{"formula": "Ga2Zr3N2", "sg": "R-3m", "xc": "DFT-r2SCAN", "volume [Å³ per atom]": 15.4}
{"formula": "Ir2LuGe2", "sg": "P4/nmm", "xc": "DFT-r2SCAN", "volume [Å³ per atom]": 17.4}
{"formula": "B-Ta2O5", "sg": "C2/c", "measured": "Ta2O5 (Pmmm): volume 12.73 Å³/atom (diffraction)", "xc": "DFT-r2SCAN", "volume [Å³ per atom]": 12.0}
{"formula": "AuNa3O3", "sg": "P42/mnm", "xc": "DFT-r2SCAN", "volume [Å³ per atom]": 14.1}
{"formula": "K3CaMg5Al3P8", "sg": "P1", "xc": "DFT-r2SCAN", "volume [Å³ per atom]": 22.7}
{"formula": "In3Ag4", "sg": "I4/mmm", "xc": "DFT-r2SCAN", "volume [Å³ per atom]": 20.0}
{"formula": "Ti9CsB12Sb6", "sg": "P-31m", "xc": "r2SCAN+rVV10", "volume [Å³ per atom]": 15.7}
{"formula": "CrCuO4", "sg": "Pnma", "xc": "r2SCAN+rVV10", "volume [Å³ per atom]": 11.8}
{"formula": "Ba15BiCu8W8O48", "sg": "P1", "xc": "r2SCAN+U", "volume [Å³ per atom]": 13.6}
{"formula": "Na2Li2Ru7Ga2Al6", "sg": "P4/nmm", "xc": "r2SCAN+rVV10", "volume [Å³ per atom]": 16.6}
{"formula": "ZrI2", "sg": "P63/mmc", "measured": "ZrI2 (P21/m): volume 31.61 Å³/atom (diffraction)", "xc": "r2SCAN+rVV10", "volume [Å³ per atom]": 30.8}
{"formula": "W7S30", "sg": "P1", "xc": "HSE06+D3", "volume [Å³ per atom]": 21.7}
{"formula": "Dy2NiSi6", "sg": "Cmce", "xc": "DFT-r2SCAN", "volume [Å³ per atom]": 17.2}
{"formula": "Sc6PtCl10", "sg": "P-1", "case": "non-spin-polarized", "xc": "r2SCAN+rVV10", "volume [Å³ per atom]": 23.4}
{"formula": "Ba2AgWO6", "sg": "I4/m", "xc": "DFT-r2SCAN", "volume [Å³ per atom]": 14.6}
{"formula": "PtGeO4", "sg": "Cmmm", "xc": "DFT-r2SCAN", "volume [Å³ per atom]": 10.1}
{"formula": "RbMgAs", "sg": "P4/nmm", "xc": "HSE06+D3", "volume [Å³ per atom]": 26.6}
{"formula": "RuLiTeO6", "sg": "P-31c", "xc": "DFT-r2SCAN", "volume [Å³ per atom]": 11.7}
{"formula": "Sn2Cu2Nb3", "sg": "P4/mmm", "xc": "DFT-r2SCAN", "volume [Å³ per atom]": 18.9}
{"formula": "Zn2GaPN4", "sg": "Pmn21", "xc": "DFT-r2SCAN", "volume [Å³ per atom]": 10.6}
{"formula": "Zr4Tl2C2N", "sg": "R-3m", "xc": "DFT-r2SCAN", "volume [Å³ per atom]": 16.4}
{"formula": "Ga3Ir2", "sg": "Immm", "case": "non-spin-polarized", "xc": "DFT-r2SCAN", "volume [Å³ per atom]": 14.2}
{"formula": "VIrSr2O6", "sg": "I4/m", "xc": "r2SCAN+U", "volume [Å³ per atom]": 11.7}
{"formula": "TlGaO3", "sg": "Pnma", "xc": "DFT-r2SCAN", "volume [Å³ per atom]": 11.1}